Simulation summary

With PBEsol, we obtain for Al4Ga2As3Sb3 (space group P3m1, #156) a cell volume per atom of 26.0 Å^3/atom.
Calculations on ordered NaSi0.75Ge0.25 (space group Pmm2, #25) ((010) biaxial strain, ε = -1%) with r2SCAN yield a cell volume per atom of 23.6 Å^3/atom.
With r2SCAN, we obtain for Cd5NiO6 (space group P31m) a cell volume per atom of 15.5 Å^3/atom.
With PBEsol, we obtain for baddeleyite-type TiO2 (space group P21/c) (+1% uniaxial strain along [010]) a cell volume per atom of 9.6 Å^3/atom. In the lab, unstrained TiO2 (P21/c) shows a volume of 8.68 Å³/atom (diffraction).
With r2SCAN, we obtain for Fe4C3O (space group R-3m, #166) a cell volume per atom of 8.4 Å^3/atom.
With PBEsol, we obtain for rhombohedral barium bismuthate a cell volume per atom of 16.4 Å^3/atom. Experimentally, it has a volume of 16.52 Å³/atom (diffraction).
Calculations on tin dioxide (SnO2) (space group I4/m, #87) with PET-MAD-S 1.6 (machine-learned potential) yield a cell volume per atom of 15.2 Å^3/atom. In experiments on SnO2 (P42/mnm), the volume is 11.91 Å³/atom (diffraction).
With OFR2, we obtain for AlInCaSe4 (space group I-4, #82) (remark: doubtful: it relaxed to a cell whose proportions differ from the given one's by over 8%) a cell volume per atom of 27.8 Å^3/atom.
With SevenNet-0+D3(BJ) (machine-learned potential), we obtain for Si2H2Cl4 (space group P2_1/c, #14) (under 2 GPa) a cell volume per atom of 19.2 Å^3/atom.
With HISS+SOC, we obtain for Cd2HfZrN4 (space group P2/m) a cell volume per atom of 12.6 Å^3/atom.
Calculations on Bi2Tl2Ca (space group Cmcm, #63) with HSE06 yield a cell volume per atom of 31.3 Å^3/atom.
With r2SCAN+rVV10, we obtain for Sr2CaPBi (space group P4/mmm, #123) a cell volume per atom of 35.7 Å^3/atom.